Simulation summary

CsIn [No. 227] was studied in LDA (VWN) (remark: doubtful), where its density of states within about 0.2 eV of the Fermi level equals 0.214 states/eV per atom.
CaF2-type PtAl2 (at 4.5 GPa) was studied in DFT-LDA, where its density of states within about 0.2 eV of the Fermi level equals 0.380 states/eV per atom and its mean Fermi velocity equals 10.07 10⁵ m/s.
Within GGA-PBEsol, NiCu2Al [F-43m] is found to have a density of states within about 0.2 eV of the Fermi level of 0.395 states/eV per atom, a mean Fermi velocity of 8.196 10⁵ m/s, a shear modulus (Hill average) of 41.10 GPa, a Young's modulus (Hill average) of 114.0 GPa, an elastic constant C11 of 172.2 GPa and an elastic constant C12 of 167.2 GPa.
Within r²SCAN, MgAgSb [F-43m] (at 6 GPa) is found to have a density of states within about 0.2 eV of the Fermi level of 0.099 states/eV per atom.
Within GGA-PBEsol, LaCu2Si2 [No. 139] is found to have a density of states within about 0.2 eV of the Fermi level of 0.280 states/eV per atom, a Drude plasma energy (mean over directions) of 4.937 eV, a Drude plasma energy (in the basal plane) of 4.946 eV, a Drude plasma energy (along c) of 4.919 eV, a resistivity times mean free path, ρλ (mean over directions) of 15.36 10⁻¹⁶ Ω m² and a resistivity times mean free path, ρλ (in the basal plane) of 15.88 10⁻¹⁶ Ω m².
Within DFT-LDA, CaNi2P2 [No. 139] is found to have a density of states within about 0.2 eV of the Fermi level of 0.425 states/eV per atom.
MgCu2-type ZrZn2 was studied in GGA-PBEsol, where its density of states within about 0.2 eV of the Fermi level equals 1.231 states/eV per atom, its Drude plasma energy (mean over directions) equals 4.043 eV and its resistivity times mean free path, ρλ (mean over directions) equals 9.712 10⁻¹⁶ Ω m².
rock-salt TiN [No. 225] (at 4.5 GPa) was studied in GGA-PBEsol, where its density of states within about 0.2 eV of the Fermi level equals 0.396 states/eV per atom, its mean Fermi velocity equals 7.421 10⁵ m/s, its Drude plasma energy (mean over directions) equals 8.012 eV and its resistivity times mean free path, ρλ (mean over directions) equals 5.904 10⁻¹⁶ Ω m². Experiment gives TiN (Fm-3m) at ambient pressure a plasma energy of 7 eV.
Within GGA-PBE, RuAgPt2 [No. 156] is found to have a density of states within about 0.2 eV of the Fermi level of 1.221 states/eV per atom and a mean Fermi velocity of 3.026 10⁵ m/s.
Within GGA-PBE, CsCl-type NiAl is found to have a density of states within about 0.2 eV of the Fermi level of 0.427 states/eV per atom and a mean Fermi velocity of 6.888 10⁵ m/s.
Within WC, Si-II is found to have a density of states within about 0.2 eV of the Fermi level of 0.361 states/eV per atom and a mean Fermi velocity of 12.59 10⁵ m/s.
Within DFT-LDA, TaNb2N3 [No. 189] (remark: doubtful) is found to have a density of states within about 0.2 eV of the Fermi level of 0.091 states/eV per atom.
TiTa3 [No. 65] was studied in r²SCAN, where its density of states within about 0.2 eV of the Fermi level equals 1.529 states/eV per atom, its mean Fermi velocity equals 3.494 10⁵ m/s, its Drude plasma energy (mean over directions) equals 6.400 eV and its resistivity times mean free path, ρλ (mean over directions) equals 5.626 10⁻¹⁶ Ω m².
Within PBE+SOC, bcc Ta is found to have a density of states within about 0.2 eV of the Fermi level of 1.405 states/eV per atom, a mean Fermi velocity of 5.719 10⁵ m/s, a Drude plasma energy (mean over directions) of 8.681 eV and a resistivity times mean free path, ρλ (mean over directions) of 4.246 10⁻¹⁶ Ω m². Experiment gives it a plasma energy of 6.2 eV.
Within rSCAN, hcp Ag [No. 194] is found to have a density of states within about 0.2 eV of the Fermi level of 0.266 states/eV per atom and a mean Fermi velocity of 13.72 10⁵ m/s.
Within GGA-PBEsol, TiVC2 [No. 115] (constrained to the TiSiC2 lattice) is found to have a density of states within about 0.2 eV of the Fermi level of 0.469 states/eV per atom and a mean Fermi velocity of 3.907 10⁵ m/s.
Within GGA-PBEsol, rock-salt HfN is found to have a density of states within about 0.2 eV of the Fermi level of 0.301 states/eV per atom, a mean Fermi velocity of 11.02 10⁵ m/s, a Drude plasma energy (mean over directions) of 9.339 eV and a resistivity times mean free path, ρλ (mean over directions) of 6.446 10⁻¹⁶ Ω m². Experimentally, HfN (Fm-3m) has a plasma energy of 7.3 eV (film, 295 K, Drude-Lorentz fit to published optical spectra).
Within RPBE, B1 TiC (biaxial ε∥ = +1.6%, (110) plane) is found to have a density of states within about 0.2 eV of the Fermi level of 0.153 states/eV per atom, a mean Fermi velocity of 5.592 10⁵ m/s, a Drude plasma energy (mean over directions) of 3.602 eV, a resistivity times mean free path, ρλ (mean over directions) of 23.32 10⁻¹⁶ Ω m², an energy relative to the unstrained cell of 8.348 meV/atom and a mean in-plane stress, positive in tension of 7.881 GPa.
Ti2InC MAX phase (biaxial ε∥ = -1%, (0001) plane) was studied in r²SCAN, where its density of states within about 0.2 eV of the Fermi level equals 0.290 states/eV per atom, its energy relative to the unstrained cell equals 3.358 meV/atom and its mean in-plane stress, positive in tension equals -3.647 GPa.
Within r²SCAN, Pt2Al3 [No. 164] is found to have a density of states within about 0.2 eV of the Fermi level of 0.168 states/eV per atom, a Drude plasma energy (mean over directions) of 5.539 eV, a Drude plasma energy (in the basal plane) of 6.062 eV, a Drude plasma energy (along c) of 4.306 eV, a resistivity times mean free path, ρλ (mean over directions) of 17.28 10⁻¹⁶ Ω m² and a resistivity times mean free path, ρλ (in the basal plane) of 14.42 10⁻¹⁶ Ω m².
Within r²SCAN, Ti2RuAl [No. 123] is found to have a density of states within about 0.2 eV of the Fermi level of 0.874 states/eV per atom, a mean Fermi velocity of 2.401 10⁵ m/s, a shear modulus (Hill average) of 60.69 GPa, a Young's modulus (Hill average) of 162.0 GPa, an elastic constant C11 of 239.0 GPa and an elastic constant C12 of 118.0 GPa.
LaRh2B2C [No. 139] was studied in GGA-PBE, where its density of states within about 0.2 eV of the Fermi level equals 0.365 states/eV per atom.
LaAlGe [No. 109] (at 1.5 GPa) was studied in LDA (VWN) (remark: doubtful), where its density of states within about 0.2 eV of the Fermi level equals 0.184 states/eV per atom.
Within GGA-PBEsol, PdCuSn2 [No. 164] is found to have a density of states within about 0.2 eV of the Fermi level of 0.335 states/eV per atom, a mean Fermi velocity of 10.11 10⁵ m/s, a shear modulus (Hill average) of 34.94 GPa, a Young's modulus (Hill average) of 94.46 GPa, an elastic constant C11 of 133.7 GPa and an elastic constant C12 of 98.47 GPa.
Within GGA-PBE, SnAs [No. 107] is found to have a density of states within about 0.2 eV of the Fermi level of 0.281 states/eV per atom, a mean Fermi velocity of 12.69 10⁵ m/s, a Drude plasma energy (mean over directions) of 6.913 eV, a Drude plasma energy (in the basal plane) of 8.271 eV, a Drude plasma energy (along c) of 2.557 eV and a resistivity times mean free path, ρλ (mean over directions) of 13.47 10⁻¹⁶ Ω m².
Within DFT-LDA, Mo3Ni [No. 221] is found to have a density of states within about 0.2 eV of the Fermi level of 0.777 states/eV per atom, a mean Fermi velocity of 5.560 10⁵ m/s, a shear modulus (Hill average) of 92.63 GPa, a Young's modulus (Hill average) of 250.2 GPa, an elastic constant C11 of 334.5 GPa and an elastic constant C12 of 251.3 GPa.
Within GGA-PBE, TiVB2 [P4/mmm] (on the lattice of TiVC2) is found to have a density of states within about 0.2 eV of the Fermi level of 0.334 states/eV per atom and a mean Fermi velocity of 6.441 10⁵ m/s.
AlB2-type TiB2 [No. 191] (at 4.5 GPa) was studied in GGA-PBEsol, where its density of states within about 0.2 eV of the Fermi level equals 0.127 states/eV per atom, its Drude plasma energy (mean over directions) equals 3.611 eV, its Drude plasma energy (in the basal plane) equals 3.719 eV, its Drude plasma energy (along c) equals 3.386 eV, its resistivity times mean free path, ρλ (mean over directions) equals 22.92 10⁻¹⁶ Ω m² and its resistivity times mean free path, ρλ (in the basal plane) equals 21.04 10⁻¹⁶ Ω m².
ZrHfN2 [No. 187] was studied in r²SCAN, where its density of states within about 0.2 eV of the Fermi level equals 0.256 states/eV per atom, its shear modulus (Hill average) equals 158.6 GPa, its Young's modulus (Hill average) equals 397.1 GPa, its elastic constant C11 equals 522.9 GPa, its elastic constant C12 equals 151.3 GPa and its elastic constant C13 equals 123.6 GPa.
Within GGA-PBEsol, TiTaSi2 [No. 123] is found to have a density of states within about 0.2 eV of the Fermi level of 0.584 states/eV per atom, a mean Fermi velocity of 4.160 10⁵ m/s, a shear modulus (Hill average) of 49.67 GPa, a Young's modulus (Hill average) of 133.9 GPa, an elastic constant C11 of 215.4 GPa and an elastic constant C12 of 178.6 GPa.
TaWTi2 [No. 225] was studied in r²SCAN, where its density of states within about 0.2 eV of the Fermi level equals 1.735 states/eV per atom, its mean Fermi velocity equals 3.973 10⁵ m/s, its shear modulus (Hill average) equals 30.74 GPa, its Young's modulus (Hill average) equals 87.12 GPa, its elastic constant C11 equals 200.7 GPa and its elastic constant C12 equals 162.6 GPa.
WCo2Al [No. 123] was studied in GGA-PBEsol, where its density of states within about 0.2 eV of the Fermi level equals 0.453 states/eV per atom, its mean Fermi velocity equals 3.879 10⁵ m/s, its shear modulus (Hill average) equals 145.3 GPa, its Young's modulus (Hill average) equals 364.7 GPa, its elastic constant C11 equals 463.4 GPa and its elastic constant C12 equals 125.7 GPa.